According to LDA on rescaled PBEsol geometries, the (354) surface plane of Cu (Fm3̄m, #225) (miscut from (111), without reconstruction) (remark: not checked against measurements) has a work function of 5.0 eV. Experiment gives Cu (Fm-3m) a work function of 4.7 eV (photoelectric).
At the r²SCAN+rVV10 on rescaled PBEsol geometries level, the (375) surface plane of CoSi₂ (fluorite-type, no reconstruction, stoichiometric stepped surface with (111) terraces ending in a full Si-Co-Si layer, edge termination ranked second in stability by PBEsol at the midpoint of the chemical potential range, minimum coordination number 5 (on Si)) (remark: not checked against measurements) shows a work function of 5.0 eV.
At the optB88-vdW//rev-vdW-DF2 level, the (100) surface plane of CuAl₂ (I4/mcm, #140) (outer planes as cut: Al2/Cu2/Al2/Al2 at depths of 0.0/1.0/1.9/3.0 Å, axes: 6.0 × 6.0 × 4.9 Å) (remark: not checked against measurements) shows a work function of 4.6 eV.
According to RPBE, the S/Rh(111) adsorption system (θ_S = 1/4 ML) (remark: the added element's arrangement is assumed) has a work function of 5.2 eV.
According to RPBE//rev-vdW-DF2, the (110) surface of Rh2Si (Pnma) (outer planes as cut: Rh/Rh/Rh/Rh at depths of 0.0/0.4/0.6/1.0 Å, axes: 5.5 × 3.9 × 7.4 Å) (remark: not checked against measurements) has a work function of 4.3 eV.
According to GGA-PBEsol, Ti/Mo(110) surface alloy with 0.25 ML Ti in the top layer (remark: the added element's arrangement is assumed) has a work function of 4.6 eV.
At the r²SCAN+rVV10 level, the S/Ru(0001) adsorption system (θ_S = 1/4 ML) (remark: the added element's arrangement is assumed) shows a work function of 5.2 eV.
According to RPBE//rev-vdW-DF2, the (110) surface plane of HfSi (Pnma, #62) (outer planes as cut: Hf/Hf/Si/Si at depths of 0.0/0.5/0.9/1.2 Å, axes: 6.9 × 3.8 × 5.2 Å) (remark: not checked against measurements) has a work function of 3.1 eV.
At the rev-vdW-DF2 level, the (101) surface plane of NbAl₃ (I4/mmm, #139) (outer planes as cut: Al/Al/Al/Nb at depths of 0.0/0.9/1.8/2.6 Å, axes: 3.8 × 3.8 × 8.6 Å) (remark: not checked against measurements) shows a work function of 4.8 eV.
According to r²SCAN+rVV10//rev-vdW-DF2, the (101̄2) surface plane of TaSi₂ (P6₄22, #181) (outer planes as cut: Si2/Si/TaSi/Ta at depths of 0.0/0.5/0.9/1.3 Å) (remark: not checked against measurements) has a work function of 4.9 eV. Measurements on TaSi2 (P6222) find a work function of 4.71 eV (298 K).
According to GGA-PBEsol, the I/Ir(111) adsorption system (θ_I = 1/4 ML) (remark: the added element's arrangement is assumed) has a work function of 4.1 eV.
At the RPBE on rescaled PBEsol geometries level, the (2 2 1̄) surface plane of MoSi₂ (C11b structure, unreconstructed, vicinal to (110), third lowest-energy edge termination in PBEsol at midway chemical potentials, whose least coordinated atom is Mo with 5 neighbours, with 1 fewer Si atom per period than the crystal and its terraces would have) (remark: not checked against measurements) shows a work function of 3.7 eV.
According to r²SCAN+rVV10//rev-vdW-DF2, the (102) surface plane of NiSi (Pnma, #62) (outer planes as cut: Ni/Si/Ni/Si2 at depths of 0.0/0.5/0.6/0.9 Å, axes: 5.2 × 3.4 × 5.6 Å) (remark: not checked against measurements) has a work function of 4.7 eV. Measurements on NiSi (Pnma) find a work function of 4.82 eV.
At the LDA on rescaled PBEsol geometries level, the (110) surface plane of Ta (Im3̄m, #229) (assuming the surface does not reconstruct) (remark: not checked against measurements) shows a work function of 5.0 eV. Experiment gives it a work function of 4.8 eV (bcc, (110) face).
At the optB88-vdW//rev-vdW-DF2 level, the (001) surface plane of Ni₂Si (Pnma, #62) (outer planes as cut: Ni/Ni/Si/Ni at depths of 0.0/0.7/1.3/1.7 Å, axes: 5.0 × 3.7 × 7.0 Å) (remark: not checked against measurements) shows a work function of 4.9 eV. As measured, Ni2Si (Pnma) has a work function of 4.94 eV.
According to rev-vdW-DF2, the (111) surface plane of CuAl (C2/m, #12) (outer planes as cut: Cu/Al/Al/Cu2 at depths of 0.0/0.7/0.8/1.1 Å, axes: 12.1 × 4.1 × 6.9 Å) (remark: not checked against measurements) has a work function of 4.6 eV.
According to rev-vdW-DF2, the (011) surface plane of TiSi₂ (Fddd, #70) (outer planes as cut: Si2/Ti2/Si2/Si2 at depths of 0.0/1.0/1.9/3.0 Å, axes: 4.8 × 8.3 × 8.5 Å) (remark: not checked against measurements) has a work function of 5.0 eV. Measurements on TiSi2 (Fddd) find a work function of 3.95 eV.
At the GGA-PBEsol level, the (2 2 1̄) surface plane of WSi₂ (C11b structure, unreconstructed, vicinal to (110), lowest-energy edge termination in PBEsol at midway chemical potentials, whose least coordinated atom is Si with 5 neighbours, with 1 more Si atom per period than the crystal and its terraces would have) (remark: not checked against measurements) shows a work function of 4.4 eV.
At the rev-vdW-DF2 level, the (022̄1) surface plane of Ni₂Al₃ (P3̄m1, #164) (outer planes as cut: Al2/Al/Ni/Ni at depths of 0.0/0.1/0.8/0.9 Å, axes: 4.0 × 4.0 × 4.9 Å) (remark: not checked against measurements) shows a work function of 4.5 eV.
According to RPBE on rescaled PBEsol geometries, the (401) surface of RuAl (Pm-3m) (unreconstructed, vicinal to Al-ended (100), lowest-energy edge termination in PBEsol at midway chemical potentials, whose least coordinated atom is Al with 6 neighbours, with 0.5 more Al atoms per period than the crystal and its terraces would have) (remark: not checked against measurements) has a work function of 3.6 eV.
According to rev-vdW-DF2, the (112) surface of Al3Ti (I4/mmm) (axes: 3.8 × 3.8 × 8.6 Å) (remark: not checked against measurements) has a work function of 4.3 eV.
At the RPBE//rev-vdW-DF2 level, the (110) surface plane of RhSi (Pnma, #62) (outer planes as cut: Rh2/Si/Si/Rh2 at depths of 0.0/0.5/0.9/1.4 Å, axes: 5.6 × 3.1 × 6.4 Å) (remark: not checked against measurements) shows a work function of 4.3 eV.
At the GGA-PBEsol level, the (775) surface plane of Al (Fm3̄m, #225) (miscut from (111), without reconstruction) (remark: not checked against measurements) shows a work function of 4.1 eV. In the lab, Al (Fm-3m) shows a work function of 4.24 eV (298 K, contact potential difference).
At the RPBE on r²SCAN+rVV10 geometries level, a clean (100)-oriented TiC surface shows a work function of 4.2 eV.
According to rev-vdW-DF2, the (100) surface plane of NiAl (Pm3̄m, #221) (outer planes as cut: Ni/Al/Ni/Al at depths of 0.0/1.4/2.9/4.3 Å) (remark: not checked against measurements) has a work function of 4.9 eV. In the lab, NiAl (Pm-3m) shows a work function of 4.8 eV (single crystal, (110) face).
At the RPBE//rev-vdW-DF2 level, the (111) surface of PtSi (Pnma) (outer planes as cut: Pt/Si/Pt/Si2 at depths of 0.0/0.8/1.1/1.2 Å, axes: 5.7 × 3.6 × 6.0 Å) (remark: not checked against measurements) shows a work function of 4.9 eV. As measured, PtSi (Pnma) has a work function of 5.4 eV (300 K).
According to GGA-PBEsol, a pseudomorphic monolayer of Pd on W(110) (remark: the added element's arrangement is assumed) has a work function of 4.5 eV.
At the rev-vdW-DF2 level, the (131) surface plane of ScSi (Cmcm, #63) (outer planes as cut: Sc/Si/Si/Sc at depths of 0.0/0.3/0.4/0.7 Å, axes: 4.0 × 9.9 × 3.7 Å) (remark: not checked against measurements) shows a work function of 3.8 eV.
According to LDA on rescaled PBEsol geometries, the (331) surface plane of TiN (Fm3̄m, #225) (unreconstructed, vicinal to N-terminated (111), most stable step-edge termination (PBEsol, mid-range chemical potentials), lowest-coordinated atom 3-fold N, deficit of 0.67 N atoms per period relative to bulk plus terraces) (remark: not checked against measurements) has a work function of 4.5 eV. In experiments on TiN (Fm-3m), the work function is 3.75 eV.
At the rev-vdW-DF2 level, the (100) surface of RhAl (Pm-3m) (outer planes as cut: Al/Rh/Al/Rh at depths of 0.0/1.5/3.0/4.5 Å) (remark: not checked against measurements) shows a work function of 4.2 eV.
According to GGA-PBEsol, a 2-ML-thick Ru film grown pseudomorphically on Pt(111) (remark: the added element's arrangement is assumed) has a work function of 4.8 eV.